{"formula": "ordered Ba0.5Sr0.5TiO3", "sg": "Imm2, orthorhombic", "xc": "hybrid DFT (HSE06)", "calculated smallest direct gap [eV]": 3.587, "measured": "Ba0.5Sr0.5TiO3 (alloy, Pm-3m): smallest direct gap = 3.96 eV (film, optical transmittance)"}
{"formula": "alpha-Si3N4", "case": "-0.5% (10-10) biaxial strain", "xc": "PW91", "calculated smallest direct gap [eV]": 4.707, "measured": "unstrained Si3N4 (P31c): optical gap = 5.6 eV (powder, diffuse reflectance edge)"}
{"formula": "GaN (gallium nitride)", "case": "+4.5% (0001) biaxial strain", "xc": "DFT (PBE)", "calculated smallest direct gap [eV]": 1.132, "measured": "unstrained GaN (P63mc): band gap = 3.5 eV (bulk)"}
{"formula": "h-WO3", "sg": "P6/mmm, hexagonal", "xc": "DFT (PBEsol)", "calculated smallest direct gap [eV]": 1.340, "measured": "WO3 (P21/c): smallest direct gap = 3.5 eV (direct optical gap, photoelectrochemical)"}